rock-salt BaSe (space group Fm-3m) (under 3 GPa) was studied in optB88-vdW, where its atomic volume equals 35 Å³/atom. As measured, BaSe (Fm-3m) at ambient pressure has a volume of 35.94 Å³/atom (diffraction).
KMgH3 (space group Pm-3m) (-1.5% uniaxial strain along [111]) was studied in PET-MAD-S 1.6 (machine-learned potential), where its atomic volume equals 12 Å³/atom. In experiments on unstrained KMgH3 (Pm-3m), the volume is 13.04 Å³/atom (diffraction).
Within GGA-PBEsol, alpha-BeSO4 (biaxial ε∥ = +2%, (001) plane) is found to have an atomic volume of 12 Å³/atom. As measured, unstrained BeSO4 (I-4) has a volume of 11.59 Å³/atom (diffraction).
Within GGA-PBEsol, monoclinic YNbO4 is found to have an atomic volume of 12 Å³/atom. When it is measured, the volume is 12.22 Å³/atom (diffraction).
ordered Mg3Sb0.5As1.5 (space group Cm) was studied in LDA, where its atomic volume equals 22 Å³/atom.
SrClF (space group F-43m) was studied in vdW-DF-C09, where its atomic volume equals 22 Å³/atom. Experiment gives SrClF (P4/nmm) a volume of 19.74 Å³/atom (diffraction).
Within GGA-PBEsol, ordered Ga0.25Al0.75As (space group P3m1) is found to have an atomic volume of 23 Å³/atom.
Ti2CSn MAX phase (under uniaxial strain of +2% in the [0001] direction) was studied in GGA-PBEsol, where its atomic volume equals 15 Å³/atom.
Within PW91, InW3 (space group Fm-3m) is found to have an atomic volume of 17 Å³/atom.
cubic Li3Bi (space group Fm-3m) was studied in RPBE, where its atomic volume equals 20 Å³/atom.
zinc-blende InP (space group F-43m) (under 4 GPa) was studied in GFN1-xTB (tight binding), where its atomic volume equals 25 Å³/atom. As measured, InP (F-43m) at ambient pressure has a volume of 25.41 Å³/atom (diffraction).
Fe3Ag (space group Pm-3m) was studied in GGA-PBE, where its atomic volume equals 13 Å³/atom.
rock-salt ScN (space group Fm-3m) (under 6 GPa) was studied in GGA-PBE, where its atomic volume equals 11 Å³/atom. Experimentally, ScN (Fm-3m) at ambient pressure has a volume of 11.46 Å³/atom (diffraction).
Hf3CN2 (space group P-3m1) was studied in PET-MAD-S 1.6 (machine-learned potential), where its atomic volume equals 12 Å³/atom.
rutile ZnF2 (space group P42/mnm) (biaxial ε∥ = +3%, (001) plane) was studied in PBEsol+D3, where its atomic volume equals 12 Å³/atom. When unstrained ZnF2 (P42/mnm) is measured, the volume is 11.55 Å³/atom (diffraction).
Rh (space group Fm-3m) (at 5 GPa) was studied in MEAM (force field), where its atomic volume equals 13 Å³/atom. In the lab, Rh (Fm-3m) at ambient pressure shows a volume of 13.75 Å³/atom (diffraction).